First-principles data

With PBE, we obtain for NaCl-type LaTe (ε_biax = -1.5% in the (111) plane) a cell volume per atom of 34.2 Å³/atom. In experiments on unstrained LaTe (Fm-3m), the volume is 33.11 Å³/atom (diffraction).
Calculations on hexagonal close-packed Lu (uniaxially strained by +2% along [0001]) with r²SCAN yield a resistivity ρ at 300 K of 59.7 μΩ·cm. Experimentally, unstrained Lu (P63/mmc) has a resistivity of 58.2 μΩ cm (polycrystal, 295 K, handbook value).
With PBEsol, we obtain for Li in Fm-3m (+1.2% biaxial strain in the (110) plane) a calculated band-gap energy of 0.00 eV. Experiment gives unstrained Li (phase not stated) a band gap of 0 eV (a metal, no gap).
With LDA, we obtain for PbHCl in P4/nmm (lattice parameters set to PbFCl values) a calculated direct band gap of 2.141 eV.
Calculations on c-BAs (uniaxially strained by +0.8% along [001]) with r²SCAN yield a calculated band-gap energy of 1.31 eV. In the lab, unstrained BAs (zincblende, F-43m) shows a band gap of 1.83 eV (single crystal, UV-Vis transmission).
With PBEsol, we obtain for Zn2MgTe3 in I-4m2 a cell volume per atom of 29.7 Å³/atom.
Calculations on SnGaSrH in P3m1 with r²SCAN yield a calculated direct band gap of 0.890 eV.
With r²SCAN, we obtain for antifluorite Rb2S (uniaxially strained by +1.5% along [001]) a cell volume per atom of 39.4 Å³/atom. In the lab, unstrained Rb2S (Fm-3m) shows a volume of 37.31 Å³/atom (diffraction).
With r2SCAN+SOC, we obtain for TaVC2 in P-6m2 (on the lattice of TaNbC2) a near-Fermi-level density of states (DOS, window half-width ≈ 0.2 eV) of 0.608 states/eV per atom and a mean carrier speed at the Fermi energy of 4.129 10⁵ m/s.
Calculations on Al2PAs in P3m1 (+2.4% biaxial strain in the (11-20) plane) with PBEsol (remark: without LO-TO splitting) yield a maximum zone-center phonon frequency (no LO-TO splitting) of 397 cm^-1.
With HSE06, we obtain for Li3Sb in Fm-3m a calculated direct band gap of 2.997 eV. Experimentally, Li3Sb (Fm-3m) has a smallest direct gap of 3.1 eV (film, optical).
With r²SCAN, we obtain for CuIrTa2 in I4/mmm (remark: without LO-TO splitting) a maximum zone-center phonon frequency (no LO-TO splitting) of 212 cm^-1.
With PBEsol, we obtain for ZrS in P4/nmm (+6.75% shear, axes [100] and [001]) an average nearest-neighbor distance of 2.576 Å, a minimum first-shell coordination distance d_min of Zr of 2.576 Å and a distance from Zr to its farthest first-shell neighbor of 2.775 Å.
With r²SCAN, we obtain for GaB2N2P in I-4m2 (ε_biax = +1.2% in the (001) plane) (remark: doubtful) an electron band mass of 0.48 m_0.
Calculations on ZrSiC2 in P63mc with PBEsol (remark: without LO-TO splitting) yield a maximum zone-center phonon frequency (no LO-TO splitting) of 799 cm^-1.
With PBE, we obtain for RuZr2C in P63/mmc a near-Fermi-level density of states (DOS, window half-width ≈ 0.2 eV) of 0.677 states/eV per atom.
Calculations on Pt5La in P6/mmm with AM05 yield a near-Fermi-level density of states (DOS, window half-width ≈ 0.2 eV) of 0.714 states/eV per atom.
Calculations on SnPb2S2Se in I4/mmm (ε_biax = -0.75% in the (001) plane) with PBEsol yield an energy relative to the unstrained structure of 1.442 meV atom⁻¹ and an average in-plane stress (tensile positive) of -1.149 GPa.
Calculations on W2VTa in P4/mmm (lattice parameters set to TaNbW2 values) with PBE yield a near-Fermi-level density of states (DOS, window half-width ≈ 0.2 eV) of 0.906 states/eV per atom and a mean carrier speed at the Fermi energy of 5.058 10⁵ m/s.
Calculations on Ag with LDA yield a cell volume per atom of 15.9 Å³/atom. When it is measured, the volume is 16.87 Å³/atom (diffraction).
Calculations on hexagonal SnPt with optB88-vdW yield a cell volume per atom of 20.9 Å³/atom. Experiment gives SnPt (P63/mmc) a volume of 19.81 Å³/atom (diffraction).
With MACE-MPA-0 (machine-learned potential), we obtain for Ga3Ti in P4/mmm a formation energy from the elements of -0.17 eV/atom.
With PBEsol, we obtain for AlTi2C MAX phase in P63/mmc (ε_biax = -1.5% in the (0001) plane) a phonon-limited basal-plane resistivity at 300 K of 8.340 μΩ·cm, a ρph(300 K) along c of 33.12 μΩ·cm, an electron-phonon coupling strength λ of 0.154 and an electron mean free path λ (300 K) of 15.85 nm. As measured, unstrained AlTi2C (211 MAX phase, P63/mmc) has a resistivity of 36 μΩ cm (300 K). As measured, unstrained AlTi2C (P63/mmc) has a resistivity of 36 μΩ cm (295 K).
With r2SCAN+D3(BJ), we obtain for rock-salt CsH in Fm-3m a calculated band-gap energy of 2.64 eV. In experiments on it, the band gap is 4.4 eV (at zero pressure).
With MEAM (force field), we obtain for Ti in Fm-3m (+1.6% biaxial strain in the (111) plane) an energy relative to the unstrained structure of 5.676 meV atom⁻¹ and an average in-plane stress (tensile positive) of 3.120 GPa.
Calculations on rock-salt CaTe (ε_biax = -1% in the (111) plane) with PBE+rVV10L yield a calculated direct band gap of 2.498 eV.
With GW (G₀W₀@PBE), we obtain for GaAs (ε_biax = -2% in the (001) plane) a calculated band-gap energy of 1.45 eV. In experiments on unstrained GaAs (F-43m), the band gap is 1.4 eV (300 K).
With PBEsol, we obtain for Co6MoTi in P-6m2 a formation energy from the elements of -0.21 eV/atom.
Calculations on InBN2 in P-4m2 (ε_biax = +0.5% in the (001) plane) with B3LYP yield a calculated band-gap energy of 2.48 eV.
With LDA, we obtain for Ta2ScYO8 in P2 a formation energy from the elements of -3.60 eV/atom.
With PET-MAD-S 1.6 (machine-learned potential), we obtain for hawleyite (CdS) a cell volume per atom of 25.4 Å³/atom. When it is measured, the volume is 24.81 Å³/atom (diffraction).
Calculations on B2 CoGa in Pm-3m with LDA yield a bulk elastic modulus of 218 GPa.